DFT results

Calculations on TaGa₄ [Im-3m] with r2SCAN meta-GGA yield a mean atomic volume of 21.7 Å³ per atom. Calculations on Na2ZrF6 [P42/mnm] with DFT (PBE) yield a net spin moment of 0.00 μ_B/atom. With DFT (PBE), we obtain for Ba₂IrZn₃As₄ [C2/m] a formation energy from the elements of -0.57 eV/atom. With r2SCAN meta-GGA, we obtain for Bi₄Co₃MnO₁₂ [P1] a mean atomic volume of 11.7 Å³ per atom. With PBE force theorem, we obtain for Hf₂MnFe₃ [P6₃/mmc] (transition: Curie) a Curie–Weiss temperature from the magnetic force theorem of 958 K, a force-theorem magnon bandwidth of 489 meV and a Dsw (magnetic force theorem) of 291 meV Å². With r2SCAN meta-GGA, we obtain for Ag₃ReO₅ [R-3] a formation energy from the elements of -0.84 eV/atom. With r2SCAN meta-GGA, we obtain for FeCr₂S₄ [P-3m1] a mean atomic volume of 17.4 Å³ per atom. In experiments on FeCr2S4 (Fd-3m), the volume is 17.83 Å³/atom (diffraction). Calculations on MgHgMoO₄ [F-43m] with r2SCAN meta-GGA yield a calculated energy band gap of 3.79 eV. Calculations on Mg₃O(BO₃)Br [R3m] with DFT (PBE) yield a mean atomic volume of 18.3 Å³ per atom. Calculations on YHfCu₂Al [P4₂/mnm] (non-spin-polarized) with r2SCAN meta-GGA yield a formation energy from the elements of -0.30 eV/atom. Calculations on WNiSi [Imma] with r2SCAN meta-GGA yield a mass density of 12.35 g/cc, a signed distance to the hull of all other phases (positive above) of 27 meV/atom, a cohesive energy per atom of 6.16 eV/atom and a DOS(EF) of 0.51 per eV per atom. With r2SCAN+rVV10, we obtain for Tl2PbCdSe4 [I-42m] a mass density of 7.73 g/cc, a signed distance to the hull of all other phases (positive above) of 84 meV/atom and a cohesive energy per atom of 2.94 eV/atom. With r2SCAN+rVV10, we obtain for AcMoBO6 [P21] a net spin moment of 0.00 μ_B/atom. With DFT (PBE), we obtain for Rb₂LiCuCl₄ [Fddd] a net spin moment of 0.00 μ_B/atom. With r2SCANh, we obtain for B1 BaTe a mean atomic volume of 44.0 Å³ per atom. When it is measured, the volume is 42.62 Å³/atom (diffraction). With r2SCAN meta-GGA, we obtain for the (110) face of VMo₃ [Fm-3m] a surface energy per unit area of 3.06 J/m^2. With DFT (PBE), we obtain for Ca₆Pr₃Cu₂Bi₉ [P-3] a formation energy from the elements of -0.69 eV/atom. Calculations on NaZn₄Sb₃ [P6₃/mmc] with r2SCAN+rVV10 yield a net spin moment of 0.00 μ_B/atom. With r2SCAN+rVV10, we obtain for RaPtI₆ [R-3] a mass density of 6.55 g/cc, a signed distance to the hull of all other phases (positive above) of 33 meV/atom and a cohesive energy per atom of 2.91 eV/atom. With HSE06 hybrid DFT, we obtain for elpasolite K₂LiAlF₆ a calculated energy band gap of 10.22 eV. Calculations on Ra₂CrWO₆ [I4/mmm] with r2SCAN+U yield a formation energy from the elements of -2.65 eV/atom. With HSEsol, we obtain for Hg₂MoSe₂ [P6₃/mmc] a calculated direct band gap of 0.94 eV, a mass density of 9.98 g/cc and a signed distance to the hull of all other phases (positive above) of 28 meV/atom. With HSE06 hybrid DFT, we obtain for SrLuCuTe₃ [Pnma] a calculated direct band gap of 1.33 eV, a mass density of 6.49 g/cc and a signed distance to the hull of all other phases (positive above) of -13 meV/atom. Calculations on Sc₆PuO₁₂ [R-3] with r2SCAN meta-GGA yield a mass density of 5.23 g/cc, a signed distance to the hull of all other phases (positive above) of 17 meV/atom and a cohesive energy per atom of 6.83 eV/atom.